Computed values

Formula	Symmetry	System	Functional	Remark	Highest zone-center phonon [cm-1]	experiment
hexagonal lanthanum trichloride	-	+2.4% biaxial strain in the (0001) plane	DFT (PBE)	without LO-TO splitting	234	unstrained LaCl3 (P63/m): highest zone-centre phonon = 217 cm⁻¹ (Raman scattering)
orthorhombic lead zirconate titanate 50/50 (Pb₂ZrTiO₆)	Pmm2	-	MACE-MPA-0 (machine-learned potential)	doubtful: it relaxed to a cell whose proportions differ from the given one's by over 8%; without LO-TO splitting	739	-
rhombohedral Ti₂NiCoO₆	R3	-	rigid-ion Morse (force field)	without LO-TO splitting	796	-
monoclinic GeSi₂	C2/m	+3.6% uniaxial strain along [100], other dimensions held	Tersoff (force field)	without LO-TO splitting	496	-
In2MoO6	P42/mnm	-	r2SCAN meta-GGA	without LO-TO splitting	811	-
tetragonal PdCo₂Cu	P4mm	-	SevenNet-0 (machine-learned potential)	without LO-TO splitting	241	-
trigonal ZnHgSSe	P3m1	-	DFT (PBEsol)	without LO-TO splitting	293	-
tetragonal Sc₂BaSi₂	P4mm	-	PET-OMAD-S+D3(BJ) (machine-learned potential)	without LO-TO splitting	367	-
orthorhombic Zr₂LaKO₆	Amm2	-	MACE-MPA-0 (machine-learned potential)	without LO-TO splitting	753	-
In2O3	P-4m2	on the lattice of Gd2O3	r2SCAN meta-GGA	without LO-TO splitting	543	In2O3 (Ia-3): highest zone-centre phonon = 636 cm⁻¹ (at 10 K, by Raman spectroscopy, on a single crystal)
In2PSb	P3m1	-	PET-OMAD-S (machine-learned potential)	without LO-TO splitting	289	-
TaNb3	Fm-3m	-	DFT (PBE)	without LO-TO splitting	200	-